YSi2 (P6/mmm) (+3% biaxial strain in the (0001) plane) was studied in DFT-PBE, where its volume equals 20.0 Å³/atom. When unstrained YSi2 (P6/mmm) is measured, the volume is 17.71 Å³/atom (diffraction). hexagonal TiO2 (P6422) was studied in Buckingham (force field), where its volume equals 21.4 Å³/atom. In experiments on TiO2 (P42/mnm), the volume is 10.40 Å³/atom (diffraction).